DFT results

PBEsol predicts that Ni₈CoFe₂Mn (P4/mmm) has a density of states within about 0.4 eV of the Fermi level of 0.935 states/eV per atom, a spin polarisation near the Fermi level of -22.82 % and a largest spin moment on one atom of 2.918 μB.
PBEsol predicts that Ni₂PtRh(100) (I4̄m2) (3.6-Å-thick slab) has a density of states within about 0.2 eV of the Fermi level of 1.922 states/eV per atom and a largest spin moment on one atom of 0.778 μB.
PBEsol predicts that Ba₂SeTe (Pmmn) has a shear modulus (Hill average) of 20.04 GPa, a Young's modulus (Hill average) of 50.63 GPa, a Poisson's ratio (Hill average) of 0.263, a longitudinal speed of sound in a polycrystal of 3.465 km/s, a transverse speed of sound in a polycrystal of 1.964 km/s and an elastic Debye temperature of 192.6 K.
GAM predicts that Sb-site Ge (next to 3 Ga and 1 In) in Ga₃InPSb₃ (P1) (substituted fraction x = 1/12) has a computed gap between filled and empty levels of 0.000 eV.
HISS gives dititanium nitride(112̄0) (P3̄1m) (10.2-Å-thick slab) a computed band gap of 0.00 eV.
In the lab, bulk HgRbSbSe3 (P21/c) shows a band gap of 1.7 eV (powder, diffuse reflectance). HISS predicts that HgRbSbSe₃(001) (P2₁/c) (4.2-Å-thick slab) has a computed band gap of 2.08 eV.
AM05 predicts that PtCuMo₆ (Pm3̄) has a shear modulus (Hill average) of 113.2 GPa, a Young's modulus (Hill average) of 299.2 GPa, an energy of mixing from Mo3Pt and Mo3Cu in the Pm-3n structure of -8.862 meV/atom, a Poisson's ratio (Hill average) of 0.322, a longitudinal speed of sound in a polycrystal of 6.067 km/s and a transverse speed of sound in a polycrystal of 3.112 km/s.
r2SCAN gives Fe₂Mg(101̄0) (P6₃/mmc) (4.1-Å-thick slab) a mean distance to the nearest neighbour of 2.541 Å, a distance between the film's outermost nuclei of 2.811 Å and a shortest distance between two atoms of 2.375 Å.
r²SCAN+SOC gives the neutral In self-interstitial in Sn₂In₆AgAu₇ (Pmm2) (32-atom supercell, elemental reference states) (remark: doubtful: it includes the strain energy of another functional's geometry) a defect formation energy of 1.21 eV.
r²SCAN+rVV10+SOC gives Ga substituting for Sn in RhSn2 (I4/mcm) (1 in 16) (remark: doubtful: it includes the strain energy of another functional's geometry) a substitution energy of 0.04 eV.
r2SCAN predicts that a neutral C-on-B antisite in YRhBC (P4/nmm) (32-atom cell) has a density of states within about 0.4 eV of the Fermi level of 0.381 states/eV per atom.
HSE06 gives the neutral I self-interstitial in SnTl₂HgI₄ (C2/m) (24 atoms per supercell) a computed gap between filled and empty levels of 0.000 eV.
HSE06 predicts that V3Ni (Pm-3n) has a density of states within about 0.4 eV of the Fermi level of 0.847 states/eV per atom.
LDA predicts that a film with its surfaces parallel to the (112̄0) planes of Ni₂Pt₇ (≈7-Å-thick layer, film plane {211} in the underlying cubic frame, outermost Pt exchanged for Pd) has a density of states within about 0.2 eV of the Fermi level of 1.916 states/eV per atom, a spin polarisation near the Fermi level of -32.10 % and a largest spin moment on one atom of 0.835 μB.
r²SCAN+SOC gives In₄Hf₃ (P4/mbm) a density of states within about 0.4 eV of the Fermi level of 0.626 states/eV per atom.
PET-OMat-S (machine-learned potential) gives WPt5Cu4 (P4/mmm) an energy of formation of -0.18 eV per atom.
HSE06 predicts that LaKSSe(112̄0) (R3m) (6.5-Å-thick slab) has a surface energy of 0.69 J/m².
r2SCAN predicts that W4Rh5Zn (P4/mmm) has a lattice constant a of 2.758 Å, a lattice constant c of 18.89 Å, a density of 15.21 g/cm³, a mean distance to the nearest neighbour of 2.699 Å and a shortest distance between two atoms of 2.633 Å.
r²SCAN+rVV10 gives Ir-site Fe in IrSr₃LiO₆ (R3̄c) (substituted fraction x = 1/4) a substitution energy of -1.58 eV.
HSEsol predicts that the (110) surface of YScN2 (I41/amd) (6.6 Å film) has a computed smallest direct gap of 2.041 eV.
r2SCAN gives AlRbS₂ (Ama2) (remark: doubtful) a hole mass (harmonic mean over directions) of 2.490 m_e.
PET-OMAD-S (machine-learned potential) predicts that Ti₄SiC₂S (P6̄m2) (remark: without LO-TO splitting) has a top optical phonon of 633 cm⁻¹.
HSE06 predicts that Cu2ZnGeTe4 (I-42m) (remark: doubtful) has a computed widest gap near the Fermi level of 0.393 eV.
r2SCAN predicts that SrLa4Se5 (I4/mmm) has an energy of formation of -2.27 eV per atom.
vdW-DF-cx predicts that the (0001) surface of VNi3 (P63/mmc) (8.2 Å film) (remark: doubtful: it includes the strain energy of another functional's geometry) has a surface energy of 2.84 J/m².
HSE06 predicts that InGa2B2P5 (R3m) has an energy of formation of -0.12 eV per atom.
r2SCAN gives Sc₄BBi₂ (I4/mmm) a density of states within about 0.4 eV of the Fermi level of 0.592 states/eV per atom.
optPBE-vdW gives InMgSr₃ (Cmcm) a density of states within about 0.2 eV of the Fermi level of 0.731 states/eV per atom.
vdW-DF-cx predicts that Y-site Bi in M-yttrium niobate (substituted fraction x = 1/4) (remark: doubtful: it includes the strain energy of another functional's geometry) has a substitution energy of 6.97 eV.
r2SCAN gives neutral Ru on the Co site in SnCoRuMn (F4̄3m) (32-atom supercell, elemental reference states) (remark: doubtful) a defect formation energy of -0.32 eV.
When Cu2ZnSnS4 (I-4) is measured, the volume is 20.02 Å³/atom (293 K, diffraction). PET-OMAD-S (machine-learned potential) predicts that wurtzite-stannite CZTS has a volume of 19.4 Å³ per atom.
Measurements on BaTa2O6 (orthorhombic) find a band gap of 4.1 eV. r2SCAN gives barium metatantalate (C2/m) a computed widest gap near the Fermi level of 4.518 eV and a computed gap between filled and empty levels of 4.518 eV.